Calculated properties

Co2Pd2GeSi3 [Pm] by RPBE → energy of formation -0.41 eV/atom
Sr2MgPb2O7 [P-421m] by HSE03 → calculated band gap 2.61 eV
Ni by DFT-LDA → volume 10.0 Å³/atom; vs lab value: volume = 10.94 Å³/atom (diffraction)
rhombohedral Ru₃Ir [R3̄m, rhombohedral] by BLYP → density of states within about 0.2 eV of the Fermi level 0.991 states/eV per atom, mean Fermi velocity 6.326 10⁵ m/s